DFT results

A neutral carbon self-interstitial in Ti2CN in No. 166 (28-atom supercell) was studied in WC, where its density of states within about 0.4 eV of the Fermi level equals 0.314 states/eV per atom.

Within DFT (LDA), the (11-20) surface of InGaP2 in P3m1 (4.0 Å film) (remark: doubtful: it includes the strain energy of another functional's geometry) is found to have a surface energy of 0.69 J/m².

Within DFT-PBE, the (11-20) surface of MoP in P-6m2 (9.7 Å film) is found to have a surface energy of 2.40 J/m².

Within optB88-vdW, a neutral palladium antisite on the selenium site in PdSeS in No. 14 (vs. pure elements, 24 atoms/cell) (remark: doubtful: it includes the strain energy of another functional's geometry) is found to have a formation energy of 1.21 eV.

Si substituting for P (site 6 of 6) in In2Ga3AlP6 in Cm (8.33% Si) was studied in DFT-PBEsol, where its lattice constant a equals 20.57 Å, its lattice constant b equals 3.919 Å, its lattice constant c equals 6.542 Å, its mean distance from the doped site to its 4 nearest neighbours equals 2.416 Å and its change in volume per atom equals 0.655 %.

A phosphorus substitutional on silicon (site 3 of 8) in Ge3Si4 in No. 160 (P doping level: 4.17%) was studied in DFT-PBEsol (remark: doubtful), where its net spin moment of the cell equals 0.228 μB and its largest spin moment on one atom equals 0.014 μB.

A sheet of 3R-niobium(IV) sulfide (1 monolayer) was studied in r2SCAN+rVV10, where its formation energy equals -1.20 eV per atom.

Within AM05, a (100) film of aluminum(III) oxide (roughly 12 Å in thickness, outermost Al sites occupied by Ga) is found to have an ionization energy of 7.08 eV.

Within PW91, a (11-20)-oriented CdHgZnSe3 surface in No. 156 (6.3 Å thick layer) is found to have an ionization energy of 5.56 eV.

Within DFT (r2SCAN), the (111) surface of cubic K2PtBr6 in Fm-3m (5.8 Å film) is found to have a mean distance to the nearest neighbour of 2.688 Å, a distance between the film's outermost nuclei of 2.889 Å and a shortest distance between two atoms of 2.489 Å.

Within DFT-PBEsol, a (010)-oriented YSc5N6 surface in No. 65 (6.8 Å thick layer) is found to have a surface energy of 1.50 J/m².

a (010)-oriented ordered In0.8Al0.2Sb surface in No. 8 (9.1 Å thick layer) was studied in DFT-PBEsol, where its surface energy equals 0.45 J/m².

Ti2TaWN2 in No. 99 was studied in PET-MAD-S 1.6 (machine-learned potential), where its elastic constant C44 equals 105.2 GPa.

Within r2SCAN+rVV10, a sheet of 2H graphite (carbon) (layer count 2) is found to have a mean distance to the nearest neighbour of 1.418 Å, a height between the outermost atoms of 3.357 Å and a mean spacing of the layers of 3.356 Å.

A (111) film of Zr (about 10 Å thick, with Ti for the outermost Zr) was studied in DFT-PBEsol, where its work function equals 3.94 eV.

ordered Hf0.25Ti0.75NCl in No. 35 was studied in PBE+D3(BJ) (remark: doubtful), where its electron effective mass equals 0.44 electron masses.

Within r2SCAN+rVV10, a sheet of ordered GeSb2Se0.5Te3.5 in No. 8 (layer count 2) (remark: doubtful) is found to have a work function of 5.15 eV.

Measurements on AlSb (F-43m) find an ionisation energy of 5.2 eV. Within DFT-PBEsol, a (10-10)-oriented wurtzite aluminium antimonide surface in No. 186 (15.1 Å thick layer) is found to have an ionization energy of 4.84 eV.

Within PET-OMat-S (machine-learned potential), a (100)-oriented ordered Sn0.5Ge0.5O2 surface in No. 31 (9.3 Å thick layer) is found to have a surface energy of 1.48 J/m².

zircon-type ScAsO4 in I41/amd was studied in MACE-MPA-0 (machine-learned potential), where its shear modulus (Hill average) equals 64.28 GPa, its Young's modulus (Hill average) equals 167.3 GPa, its elastic constant C11 equals 221.4 GPa, its elastic constant C12 equals 55.68 GPa, its elastic constant C13 equals 107.3 GPa and its elastic constant C33 equals 328.4 GPa.

Within DFT-PBE, a sheet of ScNbS4 in No. 10 (1 monolayer) (remark: doubtful: it includes the strain energy of another functional's geometry) is found to have a formation energy of -1.29 eV per atom.

Within MACE-MPA-0 (machine-learned potential), L10 NiPt is found to have a shear modulus (Hill average) of 84.78 GPa and a Young's modulus (Hill average) of 225.8 GPa.

Measurements on TiO2 (P42/mnm) find a volume of 10.41 Å³/atom (diffraction). titanium(IV) oxide in No. 154 was studied in MACE-MPA-0 (machine-learned potential), where its volume equals 19.7 Å³ per atom.

Within r2SCAN+SOC, a zirconium substitutional on titanium (site 2 of 2) in WTi3C4 in No. 166 (sublattice concentration 1/12) is found to have a substitution energy of 0.57 eV.